DFT results

Task: estimate the r2SCAN result for In4N3P in P-43m.
Answer: density 6.195 g/cm³, mean distance to the nearest neighbour 2.239 Å, lattice constant a 5.225 Å and mean distance from the In site to its 4 nearest neighbours 2.267 Å

Q: What does r2SCAN give for As1 C2 Hf4 In1 in P-6m2, No. 187?
A: The density is 11.51 g/cm³, the mean distance to the nearest neighbour is 2.453 Å, the lattice constant a is 3.369 Å, the lattice constant c is 13.62 Å and the mean distance from the In site to its 12 nearest neighbours is 3.253 Å.

Task: estimate the r2SCAN result for Ta2MoCO2 in Pm.
Answer: density 11.91 g/cm³, mean distance to the nearest neighbour 2.069 Å, lattice constant a 4.897 Å, lattice constant b 2.933 Å, lattice constant c 5.428 Å and β of the conventional cell 116.2 °

Q: What does r2SCAN give for YMoC2 in P63/mmc?
A: The density is 6.935 g/cm³, the mean distance to the nearest neighbour is 2.260 Å, the lattice constant a is 3.254 Å, the lattice constant c is 10.90 Å and the mean distance from the Y site to its 6 nearest neighbours is 2.467 Å.

Task: estimate the PBEsol result for Ga4 Mn1 in Pnnm, No. 58 (remark: not the ground state).
Answer: density 6.483 g/cm³, mean distance to the nearest neighbour 2.494 Å, lattice constant a 5.773 Å, lattice constant b 7.057 Å, lattice constant c 4.198 Å and mean distance from the Ga site to its first shell of neighbours 2.579 Å

Task: estimate the PBEsol result for O1 Rb1 in Immm, No. 71.
Answer: density 3.885 g/cm³, mean distance to the nearest neighbour 2.148 Å, lattice constant a 4.166 Å, lattice constant b 5.931 Å, lattice constant c 7.021 Å and mean distance from the Rb site to its 6 nearest neighbours 2.815 Å
Measurements on O1 Rb1 (Immm) find a density of 3.8 g/cm³ and a = 4.201 Å (experimental cell quoted from Crystal Structures 1, on the paper's own axes).

Q: What does r2SCAN give for Ga2 La1 Zn1 in P4/mmm, No. 123?
A: The density is 6.526 g/cm³, the mean distance to the nearest neighbour is 3.135 Å, the lattice constant a is 4.451 Å, the lattice constant c is 4.415 Å and the mean distance from the La site to its 12 nearest neighbours is 3.139 Å.

Task: estimate the r2SCAN result for Al2 Mo1 Pt3 in P4/mmm, No. 123.
Answer: density 13.96 g/cm³, mean distance to the nearest neighbour 2.666 Å, lattice constant a 2.791 Å, lattice constant c 11.22 Å and mean distance from the Pt site to its first shell of neighbours 2.826 Å

Task: estimate the rVV10 result for SnSbSe3 in R-3.
Answer: density 5.390 g/cm³, mean distance to the nearest neighbour 2.681 Å, lattice constant a 7.098 Å, lattice constant c 20.23 Å and mean distance from the Sn site to its 4 nearest neighbours 2.662 Å

Q: What does r2SCAN give for V2MoRe in F-43m?
A: The density is 11.28 g/cm³, the mean distance to the nearest neighbour is 2.638 Å, the lattice constant a is 6.093 Å and the mean distance from the Re site to its 8 nearest neighbours is 2.638 Å.

Q: What does r2SCAN give for Au1 Ba4 Cu1 P4 Pd2 in Imm2, No. 44?
A: The density is 6.478 g/cm³, the mean distance to the nearest neighbour is 2.741 Å, the lattice constant a is 4.247 Å, the lattice constant b is 18.76 Å, the lattice constant c is 7.376 Å and the mean distance from Cu to its 3 nearest neighbours is 2.383 Å.

Task: estimate the r2SCAN result for VW in Amm2.
Answer: density 13.36 g/cm³, mean distance to the nearest neighbour 2.647 Å, lattice constant a 4.353 Å, lattice constant b 6.157 Å, lattice constant c 8.710 Å and mean distance from the V site to its 14 nearest neighbours 2.841 Å

Task: estimate the PBEsol result for Na2Au2SnPbO4 in C2.
Answer: density 8.497 g/cm³, mean distance to the nearest neighbour 2.150 Å, lattice constant a 8.899 Å, lattice constant b 7.956 Å, lattice constant c 6.088 Å and β of the conventional cell 131.2 °

Task: estimate the HSE06 result for Li2BaI4 in C2/m (remark: doubtful: two programs disagree under PBEsol).
Answer: density 3.626 g/cm³, mean distance to the nearest neighbour 2.847 Å, lattice constant a 15.46 Å, lattice constant b 5.016 Å, lattice constant c 7.946 Å and β of the conventional cell 101.8 °

Task: estimate the HSE06 result for Mo1 O6 Sc2 in I-42m, No. 121.
Answer: density 4.304 g/cm³, mean distance to the nearest neighbour 1.920 Å, lattice constant a 3.866 Å, lattice constant c 14.55 Å and mean distance from the Sc site to its 6 nearest neighbours 2.134 Å

Task: estimate the r2SCAN result for Ag1 Ti2 Zr1 in P4/mmm, No. 123.
Answer: density 6.562 g/cm³, mean distance to the nearest neighbour 2.913 Å, lattice constant a 3.050 Å, lattice constant c 8.022 Å and mean distance from the Ag site to its 8 nearest neighbours 2.880 Å

Task: estimate the PBEsol result for Ga1 La3 Mg2 in P-3m1, No. 164.
Answer: density 5.286 g/cm³, mean distance to the nearest neighbour 3.276 Å, lattice constant a 5.408 Å, lattice constant c 6.636 Å and mean distance from the Mg site to its 14 nearest neighbours 3.530 Å

Task: estimate the PBEsol result for ordered Sr<sub>0.5</sub>Ca<sub>0.5</sub>Hg<sub>2</sub> in Cm, No. 8.
Answer: density 9.971 g/cm³, mean distance to the nearest neighbour 3.022 Å, mean distance from Ca to its 14 nearest neighbours 3.439 Å and mean distance from Sr to its 14 nearest neighbours 3.448 Å

Q: What does r2SCAN give for Cd5 S2 Sn1 Te4 in Cm, No. 8?
A: The density is 6.609 g/cm³, the mean distance to the nearest neighbour is 2.807 Å, the lattice constant b is 4.229 Å, the lattice constant c is 8.470 Å, the β of the conventional cell is 103.6 ° and the mean distance from the Cd site to its 6 nearest neighbours is 2.975 Å.

Task: estimate the r2SCAN result for Zr3TiPb2O4 in Amm2.
Answer: density 8.195 g/cm³, mean distance to the nearest neighbour 2.343 Å, lattice constant a 5.160 Å, lattice constant b 5.158 Å, lattice constant c 12.18 Å and mean distance from Zr to its 4 nearest neighbours 2.135 Å

Task: estimate the r2SCAN result for ordered Ga<sub>0.25</sub>Al<sub>0.75</sub>Sb<sub>0.75</sub>As<sub>0.25</sub> in Pm, No. 6.
Answer: density 4.427 g/cm³, mean distance to the nearest neighbour 2.575 Å, lattice constant a 7.410 Å, lattice constant b 4.277 Å, lattice constant c 7.415 Å and β of the conventional cell 109.4 °

Task: estimate the r2SCAN result for Ir2AgAuSn8 in I4/mmm.
Answer: density 9.757 g/cm³, mean distance to the nearest neighbour 2.798 Å, lattice constant a 6.499 Å, lattice constant c 13.21 Å, mean distance from Au to its 8 nearest neighbours 2.877 Å and mean distance from Ag to its 8 nearest neighbours 2.880 Å

Task: estimate the r2SCAN result for Zr2AgCu in P4/mmm.
Answer: density 8.014 g/cm³, mean distance to the nearest neighbour 2.867 Å, lattice constant a 2.993 Å, lattice constant c 8.184 Å and mean distance from the Cu site to its 12 nearest neighbours 2.881 Å

Task: estimate the r2SCAN result for ordered Ga<sub>0.6</sub>Al<sub>0.4</sub>As<sub>0.8</sub>Sb<sub>0.2</sub> in R3m, No. 160.
Answer: density 4.741 g/cm³, mean distance to the nearest neighbour 2.471 Å, lattice constant a 4.078 Å, lattice constant c 49.94 Å and mean distance from the As site to its 4 nearest neighbours 2.477 Å